{"formula": "cubic potassium tantalum oxide (KTaO3)", "sg": "No. 221", "lab value": "C44 = 109 GPa (cubic, single crystal, 298 K)", "xc": "r²SCAN+rVV10", "elastic stiffness coefficient c33 [GPa]": 474, "elastic stiffness coefficient c44 [GPa]": 108, "elastic stiffness coefficient c66 [GPa]": 108}
{"formula": "α-beryllium dihydride", "xc": "PBE+D3", "elastic stiffness coefficient c33 [GPa]": 97.3, "elastic stiffness coefficient c44 [GPa]": 34.5, "elastic stiffness coefficient c66 [GPa]": 27.8}
{"formula": "YAG (yttrium aluminum garnet)", "lab value": "C44 = 115.1 GPa (garnet, single crystal, 300 K)", "xc": "r²SCANh", "elastic stiffness coefficient c33 [GPa]": 344, "elastic stiffness coefficient c44 [GPa]": 117, "elastic stiffness coefficient c66 [GPa]": 117}
{"formula": "cubic strontium dichloride", "lab value": "C44 = 9.72 GPa (195 K, ultrasonic pulse echo)", "xc": "PBEsol", "elastic stiffness coefficient c33 [GPa]": 73.3, "elastic stiffness coefficient c44 [GPa]": 10.2, "elastic stiffness coefficient c66 [GPa]": 10.2}
{"formula": "cubic strontium difluoride", "lab value": "C44 = 31.87 GPa (single crystal, 300 K)", "xc": "revPBE+D3", "elastic stiffness coefficient c33 [GPa]": 112, "elastic stiffness coefficient c44 [GPa]": 26.8, "elastic stiffness coefficient c66 [GPa]": 26.8}
{"formula": "B6O", "sg": "R-3m", "xc": "vdW-DF3-opt2", "elastic stiffness coefficient c33 [GPa]": 462, "elastic stiffness coefficient c44 [GPa]": 176, "elastic stiffness coefficient c66 [GPa]": 230}
{"formula": "rocksalt lead(II) telluride", "sg": "No. 225", "lab value": "C44 = 13.43 GPa (altaite, 298 K)", "xc": "vdW-DF3-opt2", "elastic stiffness coefficient c33 [GPa]": 120, "elastic stiffness coefficient c44 [GPa]": 14.0, "elastic stiffness coefficient c66 [GPa]": 14.0}
{"formula": "tetragonal IrEuGe3", "sg": "No. 107", "xc": "r²SCAN0", "elastic stiffness coefficient c33 [GPa]": 185, "elastic stiffness coefficient c44 [GPa]": 43.2, "elastic stiffness coefficient c66 [GPa]": 46.5}